DFT results

compound  symmetry  case  theory  remark  result  experimental value
HfZrNbN3  I4mm  (110) surface, 4.5 Å film  r²SCAN  doubtful: it includes the strain energy of another functional's geometry  E_surf 1.39 J/m2  -
MoSi2-type Au2Al  I4/mmm  (110)-oriented surface, 7.0 Å thick layer  LDA  -  near-Fermi-level density of states (DOS, window half-width ≈ 0.2 eV) 0.323 states/eV per atom  -
Ce2BiO2  I4/mmm  (101) surface, 3.8 Å film  GGA-PBEsol  -  net magnetization 0.22 Bohr magnetons per atom  -
monoclinic GaNbS2Se2  Pm  neutral point defect V_Ga, 24-atom simulation cell  PBE+D3(BJ)  -  total spin moment per cell 0.999 μB; max. atomic spin moment ms 0.175 μB  -
tetragonal WSi2  I4/mmm  (100) surface, 9.7 Å film  optB88-vdW  -  near-Fermi-level density of states (DOS, window half-width ≈ 0.2 eV) 0.549 states/eV per atom  -
rhombohedral aluminum hydride  R-3c  -  GGA-PBEsol  -  V/N 7.9 A^3/atom  AlH3 (Pnnm): volume = 9.52 Å³/atom (293 K, diffraction)
monoclinic hafnium trisulfide  P21/m  atomically thin sheet, 2-layer  GGA-PBEsol  -  ionization potential (IP) 5.89 eV  -
orthorhombic Al3PSb2  Imm2  point defect Si_Al (next to 2 P and 2 Sb), 6.67% Si doping  GGA-PBEsol  doubtful  total spin moment per cell 0.248 μB; max. atomic spin moment ms 0.025 μB  -
KSrCO3F  P-6m2  -  HSE06@PBE  -  computed minimum direct band gap 5.946 eV  optical gap = 6.36 eV (single crystal, UV transmission cut-off wavelength)
monoclinic ordered In0.4Ga0.4Al0.2P0.2As0.8  Cm  -  PET-OMat-S (machine-learned potential)  -  Voigt–Reuss–Hill shear modulus 33.07 GPa; Young's modulus E in the Hill approximation 83.42 GPa; Γ-point frequency of the computational cell's topmost phonon branch 370.4 cm-1; mixing enthalpy with respect to Imm2 Ga4AlPAs4 and Imm2 In4AlPAs4 8.249 meV atom⁻¹; Poisson's ratio (Voigt–Reuss–Hill average) 0.261; empirical Vickers hardness estimate 4.994 GPa  -
tetragonal In2GaAs3 (indium gallium arsenide)  I-4m2  (100)-oriented surface, 4.2 Å thick layer  GGA-PBE  -  ionization potential (IP) 5.02 eV  -
rhombohedral ordered Ga0.5Al0.5N  R-3m  (11-20)-oriented surface, 7.3 Å thick layer  PET-OMat-S (machine-learned potential)  -  E_surf 2.31 J/m2  -